Calculated properties

1. Ba3Ti2SnO9 (barium titanium tin oxide) (Amm2, #38): SevenNet-l3i5 (machine-learned potential) mean atomic volume 13.7 Å³/atom
2. intermetallic MoFe2Al (I4/mmm, #139), biaxially strained by -4.5% in the (001) plane: SevenNet-l3i5 (machine-learned potential) mean atomic volume 12.5 Å³/atom
3. intermetallic SrMg (Pm-3m, #221): DFT (PBE) mean atomic volume 37.0 Å³/atom
4. intermetallic AgPb (Pm-3m, #221): r2SCAN meta-GGA mean atomic volume 23.7 Å³/atom
5. MgSr2Ge2O7 melilite, uniaxial strain ε = +1% along [001]: rigid-ion Morse (force field) mean atomic volume 15.8 Å³/atom
6. PtVSi (P63/mmc), +1.5% biaxial strain in the (0001) plane: DFT (PBEsol) mean atomic volume 13.7 Å³/atom
7. SrBi2SnO6 (R32): SevenNet-l3i5+D3(BJ) (machine-learned potential) mean atomic volume 16.6 Å³/atom
8. rock-salt LaP: DFT (PBEsol) mean atomic volume 26.7 Å³/atom [lab value: volume = 27.18 Å³/atom (diffraction)]
9. Ba3Mg2Bi3 (P-4m2), at 3 GPa: PET-OMat-S (machine-learned potential) mean atomic volume 35.7 Å³/atom
10. HfSnCl6 (hafnium tin chloride) (P312, #149), at 3 gigapascals: DFT-LDA mean atomic volume 24.0 Å³/atom
11. intermetallic MgHfZr2 (Pmm2, #25), at 4 gigapascals: DFT (PBEsol) mean atomic volume 20.9 Å³/atom
12. SrAgSH (P4/nmm): r2SCAN meta-GGA mean atomic volume 18.6 Å³/atom
13. Ba2BiTaO6 (P4/mmm), at 8 GPa: DFT (PBE) mean atomic volume 15.3 Å³/atom
14. NbO2 (niobium oxide) (C2/m, #12): r2SCAN meta-GGA mean atomic volume 13.5 Å³/atom [lab value: NbO2 (I41/a): volume = 11.71 Å³/atom (diffraction)]
15. CsNaF2 (R-3m): DFT (PBE) mean atomic volume 20.1 Å³/atom
16. La2PtO4 (lanthanum platinum oxide) (I4/mmm, #139): DFT (PBEsol) mean atomic volume 14.8 Å³/atom
17. diamond-cubic Ge: AM05 mean atomic volume 22.9 Å³/atom [lab value: volume = 22.64 Å³/atom (298 K, diffraction)]
18. InAlSb2 (indium aluminum antimonide) (P-4m2, #115), biaxially strained by -2.25% in the (001) plane: TPSS mean atomic volume 31.9 Å³/atom
19. Ba3RhNbO7 (barium rhodium niobium oxide) (I4mm, #107), biaxially strained by -1.2% in the (100) plane: DFT (PBEsol) mean atomic volume 14.4 Å³/atom
20. Ti2Hf3Nb2C7 (titanium hafnium niobium carbide) (Imm2, #44), at 20 gigapascals: rSCAN mean atomic volume 10.7 Å³/atom
21. NaGa2 (I4/mmm): PW91 mean atomic volume 21.2 Å³/atom
22. In3AlN4 (indium aluminum nitride) (Pc, #7), biaxially strained by -1% in the (001) plane: MACE-MPA-0 (machine-learned potential) mean atomic volume 14.4 Å³/atom
23. CO2 (C222_1, #20): DFT (PBE) mean atomic volume 8.1 Å³/atom [lab value: CO2 (Pa-3): volume = 14.82 Å³/atom (150 K, diffraction)]
24. C15 Pt2Ca: r2SCAN meta-GGA mean atomic volume 18.7 Å³/atom
25. intermetallic Th2Au (I4/mcm, #140): r2SCAN meta-GGA mean atomic volume 28.0 Å³/atom [lab value: volume = 27.79 Å³/atom (diffraction)]
26. intermetallic Rb3Bi2 (C2/c, #15): PET-OMAD-S (machine-learned potential) mean atomic volume 45.1 Å³/atom
27. MgSb2O6 (P4_2/mnm, #136), biaxially strained by -1.5% in the (001) plane: DFT (PBE) mean atomic volume 11.4 Å³/atom [lab value: unstrained MgSb2O6 (P42/mnm): volume = 10.97 Å³/atom (diffraction)]
28. GaAlN2 (gallium aluminum nitride) (P3m1, #156), biaxially strained by +1.2% in the (0001) plane: MACE-MPA-0+D3(BJ) (machine-learned potential) mean atomic volume 11.1 Å³/atom
29. Y2ScAlO6 (yttrium scandium aluminum oxide) (P-6m2, #187), at 3 gigapascals: MS2 mean atomic volume 12.4 Å³/atom
30. alpha-Sn (Fd-3m, #227): PBEsol+SOC mean atomic volume 34.9 Å³/atom [lab value: volume = 34.19 Å³/atom (diffraction)]
31. TiNiSi4 (Amm2), at 2 GPa: MACE-MPA-0 (machine-learned potential) mean atomic volume 12.8 Å³/atom
32. intermetallic MoCu (P-6m2, #187): DFT-LDA mean atomic volume 13.4 Å³/atom